Cu₃S₅Sc₃Se (P31m) / hybrid DFT (HSE06) / computed electronic band gap: 1.17 eV
AsB₆P₂Sb₃ (P3m1), -0.8% biaxial strain parallel to (101̄0) / hybrid DFT (HSE06) / computed electronic band gap: 0.52 eV
Mg2ScPd3 (P4/mmm) / vdW-DF-cx / computed electronic band gap: 0.00 eV
Ag₂GaSr (R3̄m), ε_[11̄00] = +1.6%, uniaxial / DFT (PBEsol) / computed electronic band gap: 0.00 eV
SbSe₃Te₂ (Pm) / WC / computed electronic band gap: 0.00 eV
BeZnSTe (R3m), +0.8% uniaxial strain along [0001] / DFT (r2SCAN) / computed electronic band gap: 1.27 eV
Pd3In (Immm) / hybrid DFT (HSE06) / computed electronic band gap: 0.00 eV
KOTl (R3̄m) / DD-RSH-CAM / computed electronic band gap: 2.24 eV
CaCuRuSi₂ (I4̄m2) / SOGGA11 / computed electronic band gap: 0.00 eV
In₂N₄ScY (P2/m), +2.4% biaxial strain parallel to (001) / hybrid DFT (HSE06) / computed electronic band gap: 2.47 eV
Br₂NiSe₆ (P1̄), keeping the PdSe₆Br₂ lattice / r2SCAN+rVV10 / computed electronic band gap: 0.77 eV
Nb₂S₅ (Fdd2) / mBEEF / computed electronic band gap: 1.02 eV
Sc4PAsBi2 (P2/m), +1.8% shear strain between [010] and [001] / hybrid DFT (HSE06) / computed electronic band gap: 0.00 eV
Ag₂O₆PV (C2/m), -2% biaxial strain parallel to (010) / hybrid DFT (HSE06) / computed electronic band gap: 3.09 eV
CsNaSeF6 (P312), +1% biaxial strain in the (0001) plane / DD-r2SCANH / computed electronic band gap: 8.59 eV
AgAlTe2 (I-42d), at 8 GPa / MN12-SX / computed electronic band gap: 2.34 eV [experiment: AgAlTe2 (chalcopyrite, I-42d) at ambient pressure: band gap = 2.27 eV (300 K)]
Al₃N₄Sc (Amm2) / QSGW / computed electronic band gap: 5.02 eV
ClH₄K₅ (Immm) / hybrid DFT (HSE06) / computed electronic band gap: 4.67 eV
AgAsCa (P6₃mc) / r2SCANh / computed electronic band gap: 0.69 eV
Cs2Ga2As2O (C2/m) / mTASK / computed electronic band gap: 1.86 eV
BaAg2Se2 (I4/mmm), on the lattice of BaAg2S2 / DSH / computed electronic band gap: 1.82 eV
HgK₂Se₄Sn (I4̄2m), at 4 GPa / LDA (VWN) (remark: doubtful: the result may owe much to the strain of another method's geometry) / computed electronic band gap: 1.36 eV [experiment: HgK2Se4Sn (tetragonal) at ambient pressure: band gap = 2.01 eV]
chalcopyrite As₂MgSi (I4̄2d) / PBEsol0 / computed electronic band gap: 2.33 eV [experiment: optical gap = 1.83 eV (at an unstated temperature)]
Br₆KNaPb₂ (R3) / B3PW91 / computed electronic band gap: 3.88 eV
AuMgPd₂ (C2/m) / hybrid DFT (HSE06) / computed electronic band gap: 0.00 eV
Br₂Hg (P3m1) / hybrid DFT (HSE06) / computed electronic band gap: 2.63 eV [experiment: Br2Hg (Cmc21): band gap = 3.3 eV]
Sr3Sc2Au2O5Se2 (I4/mmm) / DFT (PBEsol) / computed electronic band gap: 0.49 eV
CuInTe2 (I-42d), -1% uniaxial strain along [100] / hybrid DFT (HSE06) / computed electronic band gap: 1.01 eV [experiment: unstrained CuInTe2 (chalcopyrite, I-42d): band gap = 0.95 eV (298 K)]
GeNaP (P3m1) / vdW-DF3-opt1 / computed electronic band gap: 0.56 eV
S₂SeSn₃ (Immm), keeping the Pb₃S₂Se lattice / DFT (PBEsol) / computed electronic band gap: 0.00 eV
Ge₃SiTa₂ (C2) / LDA (VWN) / computed electronic band gap: 0.00 eV [experiment: TaGe1.5Si0.5 (alloy): band gap = 0 eV (metallic, no gap)]
LiNa2BiBr6 (R3) / DD-PBE0 / computed electronic band gap: 5.34 eV